Mn2TaTe6 (C2/m) by r2SCAN+rVV10 -> Ta quadrupolar coupling magnitude 1396 MHz, highest NQR transition frequency for Ta 293 MHz
Ho-123 (Cu₃HoBa₂O₇) by HSE06 (remark: 4f levels left out) -> theoretical energy gap 0.00 eV
RbAcTe4 (P4/nbm) by r2SCAN+rVV10 -> shortest Te–Te distance 2.79 Å, first-neighbor distance r(Ac–Te) 3.42 Å, first-neighbor distance r(Rb–Te) 3.77 Å
CoSb₂O₆ (P321) by r2SCAN+U -> cell volume per atom 10.9 A^3/atom [experiment: CoSb2O6 (P42/mnm): volume = 11.14 Å³/atom (diffraction)]
SnCu₄Pd₇ (P3̄m1) by r²SCAN -> cell volume per atom 14.3 A^3/atom
NiRhBi6 (C2/m) by r2SCAN+rVV10 -> DOS at E_F with SOC 0.43 per eV per atom
ZnNi₂FeC (P4/mmm) by r²SCAN -> V_zz at the Zn nucleus 1.58 ×10²¹ V/m², (V_xx − V_yy)/V_zz at the Zn site 0.00, Zn quadrupolar coupling magnitude 4.66 MHz, highest NQR transition frequency for Zn 1.40 MHz, V_zz at the C nucleus -0.37 ×10²¹ V/m², (V_xx − V_yy)/V_zz at the C site 0.00
Ag₈TeBr₆ (R3̄) by r2SCAN+rVV10 -> Br 4p PDOS per atom integrated over occupied states 5.5, Br 4p-band center vs. VBM (occupied states) -3.25 eV
HgPdK₂H₆ (Fm3̄m) by r2SCAN shifted to the HSE06 gap -> long-wavelength refractive index 2.89, high-frequency relative permittivity 8.37, n at 589 nm 4.09, lowest photon energy with direct absorption coefficient α_dir ≥ 1 μm⁻¹ 1.58 eV, theoretical energy difference ΔE (absorption onset minus band gap) 0.01 eV, lowest photon energy with direct absorption coefficient α_dir ≥ 10 μm⁻¹ 1.74 eV
TcC₅O₅Br (Pnma) by r2SCAN+rVV10 -> E_form -0.79 eV/atom
Zn₂NiMg (I4/mmm) by r²SCAN -> real part of the dielectric constant at a wavelength of 633 nm 1.2, optical dielectric constant (imaginary part, 633 nm) 27
Zr3Pd2N (Cmmm) by r²SCAN -> Zr 4d contribution to N(E_F) in states per eV per Zr atom 0.89, Pd 4d contribution to N(E_F) in states per eV per Pd atom 0.20, N 2p contribution to N(E_F) in states per eV per N atom 0.071
cubic LaNaCs₂Br₆ by HSE06 -> theoretical energy gap 5.51 eV
Zr3NbMn8 (Cm) by r²SCAN -> worst-axis resistivity scaling figure of merit ρ_0 × λ 28.1 ×10⁻¹⁶ Ω m², charge-current spin polarization P_j 11 %
MnMoTa₄ (P4/mmm) by r²SCAN -> DOS at E_F with SOC 0.59 per eV per atom
ZnCuYLa (P4mm) by r²SCAN -> average Bader volume per La atom 25.1 Å3, average Bader volume per Y atom 17.1 Å3, average Bader volume per Cu atom 25.1 Å3, average Bader volume per Zn atom 26.5 Å3
FeSr₃Ge₂O₉ (P3̄m1) by r2SCAN+U -> real part of the dielectric constant at a wavelength of 633 nm 2.9, optical dielectric constant (imaginary part, 633 nm) 1.0
AlMgBO₄ (Pnma) by r²SCAN -> average Bader volume per Mg atom 4.7 Å3, average Bader volume per Al atom 3.1 Å3, average Bader volume per B atom 1.2 Å3, average Bader volume per O atom 12.9 Å3
Na4Fe2O5 (P21/c) by r2SCAN+U -> average Bader volume per Na atom 9.0 Å3, average Bader volume per Fe atom 10.1 Å3, average Bader volume per O atom 18.2 Å3
Cu₃Pd₄Te (Fmmm) by r²SCAN -> worst-axis resistivity scaling figure of merit ρ_0 × λ 20.8 ×10⁻¹⁶ Ω m²
ZnPtRuNb (I4̄m2) by r²SCAN -> bulk modulus B_0 233 GPa
Ga₄ZnCa₅ (P4/mmm) by r²SCAN (remark: metallic, and in good metals electrons carry most of the heat) -> ratio of bulk to shear moduli (K/G) 1.51, longitudinal speed of sound 4.56 km/s, transverse sound velocity 2.70 km/s, mean sound velocity v_m 2.99 km/s, Debye temp. 308 K, minimal lattice thermal conductivity (k_min) 0.66 W/mK
Sc3Ni2In4 (P-6) by r²SCAN -> worst-axis resistivity scaling figure of merit ρ_0 × λ 203 ×10⁻¹⁶ Ω m²
Al₂MnI₆Br₂ (C2/m) by r2SCAN+U+rVV10 -> Mn 3d PDOS per atom integrated over occupied states 5.3, Mn 3d-band center vs. VBM (occupied states) -3.84 eV, Al 3p PDOS per atom integrated over occupied states 1.7, I 5p PDOS per atom integrated over occupied states 5.3, I 5p-band center vs. VBM (occupied states) -1.76 eV, Br 4p PDOS per atom integrated over occupied states 5.4